## Ti<sub>3</sub>Si (P4<sub>2</sub>/n, #86)
PBEsol results
bulk modulus B: 138 GPa

## SnMgAg<sub>2</sub>S<sub>4</sub> (P-42m, #111)
r²SCAN results
bulk modulus B: 57 GPa

## vacancy-ordered double perovskite TcCs<sub>2</sub>Cl<sub>6</sub>
r2SCAN+rVV10 results
bulk modulus B: 16 GPa

## Cu<sub>6</sub>LaCa<sub>2</sub> (Imma, #74)
r²SCAN results
bulk modulus B: 64 GPa

## Cd<sub>2</sub>AgTlSe<sub>4</sub> (Cm, #8)
r²SCAN results
bulk modulus B: 46 GPa

## MnLaSbO<sub>6</sub> (P312, #149)
r²SCAN results
bulk modulus B: 152 GPa

## NbScGd<sub>2</sub>O<sub>7</sub> (Imma, #74)
r²SCAN results
bulk modulus B: 177 GPa

## Cu<sub>3</sub>CoMg<sub>4</sub> (Pmm2, #25)
r²SCAN results
bulk modulus B: 68 GPa

## NbW4 (C2/m)
r²SCAN results
bulk modulus B: 289 GPa

## AlHf<sub>3</sub>N (Cmcm, #63)
r²SCAN results
bulk modulus B: 163 GPa
lab value: AlHf3N (phase not stated): bulk modulus = 149 GPa (ceramic)

## Sc4AsTe3 (P-3m1)
r2SCAN+rVV10 results
bulk modulus B: 76 GPa

## WRh (Pmma)
r²SCAN results
bulk modulus B: 313 GPa

## MgSc2S3 (C2/m)
r²SCAN results
bulk modulus B: 96 GPa

## Ti3PdAl4 (P4/mmm)
r²SCAN results
bulk modulus B: 130 GPa

## arsenopyrite-type RuSbTe (P2<sub>1</sub>/c, #14)
r2SCAN+rVV10 results
bulk modulus B: 120 GPa

## Ga<sub>5</sub>Mn<sub>2</sub> (P4/mbm, #127)
r²SCAN results
bulk modulus B: 83 GPa

## Ti3PbC (Pm-3m)
LDA results
bulk modulus B: 166 GPa

## Sc4SiTe3 (P2/c)
r2SCAN+rVV10 results
bulk modulus B: 69 GPa

## Sn<sub>2</sub>La (Cmmm, #65)
r²SCAN results
bulk modulus B: 51 GPa

## RbSnH (P21/m)
r2SCAN+rVV10 results
bulk modulus B: 16 GPa

## HfZr9In2 (Pmmm)
r²SCAN results
bulk modulus B: 97 GPa

## CuNi<sub>2</sub>Ca<sub>2</sub> (Immm, #71)
r²SCAN results
bulk modulus B: 69 GPa

## Ta<sub>5</sub>Se<sub>4</sub> (I4/m, #87)
r²SCAN results
bulk modulus B: 142 GPa

## Sn<sub>3</sub>Se<sub>4</sub> (R-3m, #166)
r²SCAN results
bulk modulus B: 28 GPa

## Sc<sub>2</sub>La<sub>2</sub>O (P-3m1, #164)
r²SCAN results
bulk modulus B: 45 GPa

## Fe<sub>13</sub>O<sub>15</sub> (P-1, #2)
r2SCAN+U results
bulk modulus B: 154 GPa

## sylvanite (AuAgTe<sub>4</sub>)
r2SCAN+rVV10 results
bulk modulus B: 36 GPa
lab value: bulk modulus = 41.1 GPa (low-pressure monoclinic P2/c, single crystal, 300 K, high-pressure XRD)

## CdZn3Te4 (P-43m)
r²SCAN results
bulk modulus B: 47 GPa

## FeTbO<sub>3</sub> (Pnma, #62)
r2SCAN+U results
bulk modulus B: 196 GPa
lab value: bulk modulus = 181 GPa (orthorhombic perovskite, powder, synchrotron XRD in diamond anvil cell)

## WV<sub>3</sub> (Fm-3m, #225)
r²SCAN results
bulk modulus B: 189 GPa

## CuRbO<sub>2</sub> (Cmcm, #63)
r2SCAN+U results
bulk modulus B: 38 GPa

## Mg<sub>2</sub>Sr<sub>3</sub>Sb<sub>4</sub> (C2/m, #12)
r2SCAN+rVV10 results
bulk modulus B: 39 GPa